First-principles data

Calculations on Al5 Ni1(001) surface [P2/m, no. 10] (19.4 Å film) with r²SCAN (remark: doubtful: the cells may differ in a second way, such as a distortion that only some of them made, so their differences needn't come from the stated change) yield an average nearest-neighbor distance ⟨dNN⟩ of 2.591 Å, an extent of the slab's atomic coordinates along the surface normal of 17.92 Å and a shortest interatomic distance of 2.517 Å.
With RPBE, we obtain for a slab cut parallel to the (001) plane of Au1 Ga1 (about 13 Å thick) an average DOS within approximately ±0.2 eV of the Fermi level of 0.343 states/eV per atom.
With GGA-PBEsol, we obtain for Cr_W (site 1 of 2) in Mo1 N2 W1 [P3m1, no. 156] (1 in 8) (remark: doubtful) an average DOS within approximately ±0.4 eV of the Fermi level of 0.435 states/eV per atom.
With r²SCAN, we obtain for Sc2GeSiO7 [Cm] a V/N of 12.0 A^3/atom.
Calculations on a neutral C-on-W antisite (site 2 of 2) in WSiC2 [P3m1] (under -0.5% of biaxial strain in the (0001) plane (on the ordered crystal's own axes), 32-atom cell, from the pure elements) with GGA-PBEsol yield an E_f of 1.98 eV.
Calculations on a sheet of 3R-MoSSe [R3m] (4 layers) with PBE+D3(BJ) (remark: doubtful) yield a work function φ of 3.58 eV.
Calculations on C1 N1 Nb2(11-20) surface [R-3m, no. 166] (4.7 Å film) with r²SCAN yield a work function φ of 3.91 eV.
With revPBE+D3(BJ), we obtain for the (11-20) surface of MgZnSSe [P3m1] (6.0 Å film) an E_vac − E_CBM of 3.22 eV.
Calculations on Va_O^0 (next to 6 Mg) in Mg2 O3 Zn1 [P-3m1, no. 164] (under +1.2% of biaxial strain in the (0001) plane ({111} on the underlying cubic axes), 24-atom cell, from the pure elements) with PBE+D3 (remark: doubtful: it includes the strain energy of another functional's geometry) yield an E_f of 7.05 eV.
Calculations on monoclinic InGaO3(100) surface (6.3 Å film) with GGA-PBEsol yield a calculated minimum direct energy gap of 2.037 eV. Measurements on bulk InGaO3 (β-Ga2O3 type, C2/m) find a band gap of 3.3 eV (approximate).
With PBE0@PBE, we obtain for rhombohedral bismuth triiodide a calculated Eg of 3.68 eV. In experiments on it, the optical gap is 2.06 eV (the lowest bright exciton, at 50 K, by optical reflectance, on a single crystal).
With GGA-PBEsol, we obtain for the (11-20) surface of w-BN [P63mc] (3.8 Å film) an average nearest-neighbor distance ⟨dNN⟩ of 1.458 Å, an extent of the slab's atomic coordinates along the surface normal of 2.525 Å and a shortest interatomic distance of 1.415 Å.
With r2SCAN+SOC, we obtain for the (100) surface of YRu2P2 [I4/mmm] (4.0 Å film) an average DOS within approximately ±0.2 eV of the Fermi level of 0.668 states/eV per atom.
With MACE-MPA-0 (machine-learned potential), we obtain for Ga substituting for Si in Zn2SnSiO6 [P21/c] (1 in 4) a substitution energy E_sub of 2.91 eV.
With LDA, we obtain for the (110) surface of V2MnFe [P4/mmm] (6.0 Å film) a calculated Eg of 0.00 eV.
Calculations on Cu2Sb-type manganese aluminum germanide(100) surface [P4/nmm, no. 129] (9.6 Å film) with GGA-PBE yield a work function φ of 4.54 eV.
With PET-OMat-S (machine-learned potential), we obtain for CoNiCu [P3m1] an arithmetic mean of the Voigt and Reuss shear moduli of 75.50 GPa, an isotropic Young's modulus in the Voigt–Reuss–Hill (VRH) scheme of 198.3 GPa, a C11 of 311.6 GPa, a C12 of 129.0 GPa, a C13 of 98.56 GPa and a C33 of 319.5 GPa.
Calculations on Va_Te^0 (site 3 of 5) in Bi1 Sb3 Se1 Te5 [Cm, no. 8] (30-atom cell, from the pure elements) with revPBE+D3(BJ) (remark: doubtful: it includes the strain energy of another functional's geometry) yield an E_f of 1.82 eV.
Calculations on L11 NiCu(10-10) surface (5.0 Å film) with GGA-PBEsol yield a work function φ of 4.83 eV.
With r²SCAN, we obtain for a (110) film of TaNi2 (about 11 Å thick, with Fe for the outermost Ni) an average DOS within approximately ±0.2 eV of the Fermi level of 0.725 states/eV per atom, a degree of spin polarisation around EF of -34.27 % and a largest local spin magnetic moment μ_spin of 2.508 Bohr magnetons.
With GGA-PBEsol, we obtain for B20 cobalt monosilicide(001) surface [P2_13, no. 198] (11.1 Å film) a work function φ of 4.49 eV. In the lab, CoSi (P213) shows a work function of 4.87 eV (polycrystal).
With r²SCAN, we obtain for the (110) surface of zinc-blende SiGe [F-43m] (5.9 Å film, hydrogen-capped) a calculated Eg of 1.78 eV. Measurements on Si0.5Ge0.5 (alloy, amorphous) find an optical gap of 1.43 eV (film, hydrogenated a-Si,Ge:H, about 50 at.% Ge, magnetron sputtered, Tauc plot).
With LDA, we obtain for SiWO4 [P-4m2] a calculated Eg of 0.00 eV.
Calculations on Sb substituting for Se (site 5 of 7) in Sn4SSe7 [P3m1] (1 in 21) with PBE+D3(BJ) yield a lattice parameter along the a axis of 3.856 Å, a c-axis length of 23.28 Å, an average nearest-neighbor distance at the 3-coordinate dopant site of 2.951 Å and a change in average atomic volume of -0.705 %.